{"formula": "trigonal SnSi11", "sg": "P3m1", "xc": "GFN1-xTB (tight binding)", "average volume per atom [Å³/atom]": 22.7}
{"formula": "cubic PbHfO3", "sg": "Pm-3m", "experiment": "PbHfO3 (Pbam): volume = 13.97 Å³/atom (diffraction)", "xc": "PBE", "average volume per atom [Å³/atom]": 14.2}
{"formula": "4H-SiC", "case": "at 2 GPa", "experiment": "SiC (24-layer polytype, R3m) at ambient pressure: volume = 10.37 Å³/atom (diffraction)", "xc": "PET-MAD-S 1.6 (machine-learned potential)", "average volume per atom [Å³/atom]": 10.3}
{"formula": "layered LiTiS2", "sg": "P-3m1", "experiment": "volume = 16.03 Å³/atom (diffraction)", "xc": "PBEsol", "average volume per atom [Å³/atom]": 15.4}
{"formula": "CsCl-type CoSi", "sg": "Pm-3m", "xc": "SevenNet-l3i5 (machine-learned potential)", "average volume per atom [Å³/atom]": 10.8}
{"formula": "defect chalcopyrite CdAl2Te4", "case": "+2% uniaxial strain along [100]", "xc": "MACE-MPA-0 (machine-learned potential)", "average volume per atom [Å³/atom]": 34.4}
{"formula": "NaAgSe", "sg": "P4/nmm", "xc": "LDA", "average volume per atom [Å³/atom]": 20.2}
{"formula": "trigonal Mg3As2", "case": "+2% biaxial strain in the (10-10) plane", "experiment": "unstrained Mg3As2 (Pn-3m): volume = 22.70 Å³/atom (diffraction)", "xc": "PET-MAD-S 1.6+D3(BJ) (machine-learned potential)", "average volume per atom [Å³/atom]": 21.2}